First-principles data

YSc₂AlN₄ (yttrium scandium aluminum nitride) (I4̄m2, tetragonal) by DFT (LDA) (remark: doubtful: it includes the strain energy of another functional's geometry) -> formation energy per atom -1.92 eV per atom
wurtzite indium(III) antimonide, -1.6% biaxial strain in the (0001) plane by DFT-PBE (remark: without LO-TO splitting) -> top zone-centre optical mode 172 cm⁻¹; vs experiment: unstrained InSb (F-43m): highest zone-centre phonon = 184.8 cm⁻¹
Ga₃P₂As (P3m1, trigonal), -0.8% biaxial strain in the (0001) plane by DFT-PBEsol -> out-of-plane strain ε_⊥ for the (0001) orientation 0.360 %
Ba-Zr-Au-Al compound BaZrAu₄Al₄ (P4mm, tetragonal) by DFT-r2SCAN -> density of states within about 0.2 eV of the Fermi energy 0.472 states/eV per atom
Cs₂Sn₂Cl₃Br₃ (P4̄m2, tetragonal) by PBEsol+D3 (remark: doubtful: it includes the strain energy of another functional's geometry) -> formation energy per atom -1.71 eV per atom
TaVO₄ (tantalum vanadium oxide) (Cmmm, orthorhombic) by DFT-PBE -> formation energy per atom -2.58 eV per atom
Ba₂ZrTiO₆ (barium zirconium titanium oxide) (Amm2, orthorhombic) by B3LYP -> calculated bandgap 4.58 eV; vs experiment: Ba2ZrTiO6 (alloy, Pm-3m): band gap = 3.3 eV (diffuse reflectance)
Sr-Pb compound SrPb (Cmcm, orthorhombic) by PBE+D3 -> density of states within about 0.2 eV of the Fermi energy 0.450 states/eV per atom, average Fermi velocity 4.512 10⁵ m/s
wurtzite indium(III) nitride by DFT-PBE -> bulk elastic modulus 121 GPa; vs experiment: bulk modulus = 126 GPa (powder)
Hf2ZrSe6 (P-3m1), +1.2% biaxial strain in the (0001) plane by PBE0 -> calculated E_g^dir 2.333 eV
GaGe2SbS5, sheet by DFT-r2SCAN (remark: doubtful) -> IP 5.55 eV
Ni-Ag-Cu compound NiAgCu₂ (P2/m, monoclinic) by PET-OMat-S (machine-learned potential) -> average volume per atom 13.0 A^3/atom
ZrSi₃O₈ (Fmm2, orthorhombic) by DFT-PBEsol (remark: without LO-TO splitting) -> top zone-centre optical mode 1178 cm⁻¹
ZrNbTi₂Si₄ (zirconium niobium titanium silicide) (Pmmm, orthorhombic) by LDA (VWN) -> calculated bandgap 0.00 eV
Mg2BeZn3Te6 (P3m1) by PET-MAD-S 1.6 (machine-learned potential) -> minimum optical phonon frequency ω_min at the Γ point (imaginary modes negative) 22.80 cm⁻¹
TaPt₃S₆Se₂ (P2/m, monoclinic), +2% biaxial strain in the (100) plane by PBE+D3(BJ) -> average volume per atom 19.2 A^3/atom
ordered PbS₀.₅Se₀.₅ (P4/mmm, tetragonal), +2% uniaxial strain along [001] by DFT-PBEsol -> energy difference ΔE with respect to the unstrained lattice 4.146 meV per atom, uniaxial normal stress (compression negative) 2.460 GPa
BaMnOF₄ (Fdd2, orthorhombic) by PBE+U -> unit cell dimension a 7.565 angstrom, b lattice parameter 27.89 angstrom, length of lattice vector c 7.782 angstrom
CoBi2GeO6 (R3), -2.25% biaxial strain in the (0001) plane, other dimensions held by LDA+U -> calculated bandgap 0.00 eV
MoSSe (P-6m2), +6.75% shear strain between [11-20] and [1-100] by PBE+D3(BJ) -> average nearest-neighbour interatomic distance 2.440 angstrom, minimum first-shell coordination distance d_min of Se 2.492 angstrom, first-shell Se bond distance (max.) 2.537 angstrom
Pb2FeNbO6 (P4/mmm), +1.6% biaxial strain in the (001) plane, other dimensions held by DFT-r2SCAN -> magnetic moment 0.49 μB per atom
HfTi₂C₃ (hafnium titanium carbide) (C2/m, monoclinic), +1% uniaxial strain along [100] by DFT-PBEsol -> calculated bandgap 0.00 eV
ordered AlSe₀.₇₅S₀.₂₅ (P3m1, trigonal), +3% biaxial strain in the (0001) plane by revPBE+D3(BJ) -> electron effective mass 0.68 m₀
Co₂Ni₂SbAs₃ (Pmm2, orthorhombic), at 20 GPa by DFT-PBEsol -> average volume per atom 13.0 A^3/atom
BaMnSb₂ (barium manganese antimonide) (I4/mmm, tetragonal), -0.75% uniaxial strain along [110] by DFT-PBEsol -> magnetic moment 0.00 μB per atom
Ga4SbP3As2 (Cm), +2% biaxial strain in the (001) plane by SevenNet-0 (machine-learned potential) (remark: doubtful: it relaxed to a cell whose proportions differ from the given one's by over 8%) -> average volume per atom 23.6 A^3/atom
Ag₂Co₂AlGaO₆ (Pmm2, orthorhombic), -1.2% biaxial strain in the (001) plane by CHGNet 0.3.0 (machine-learned potential) (remark: not the ground state; doubtful: it relaxed to a cell whose proportions differ from the given one's by over 8%) -> average volume per atom 11.9 A^3/atom
BaCaHfTiO₆ (I4̄, tetragonal), at 2.5 GPa by DFT (LDA) -> relative change in volume ΔV/V_0 -1.318 %
GeSi₂O₆ (C222, orthorhombic), +1% uniaxial strain along [100], other dimensions held by HSE06@PBE -> calculated E_g^dir 6.704 eV
ordered AlP₀.₄As₀.₆ (Cm, monoclinic) by DFT (LDA) -> average volume per atom 21.6 A^3/atom
In₂Al₃As₄Sb (R3m, rhombohedral), +0.8% uniaxial strain along [11-20] by DFT-PBEsol -> average lateral strain -0.214 %
rhombohedral BTO, +0.8% biaxial strain in the (0001) plane by PET-MAD-S 1.6 (machine-learned potential) -> energy difference ΔE with respect to the unstrained lattice 1.527 meV per atom, mean in-plane stress σ_∥ (positive = tensile) 2.297 GPa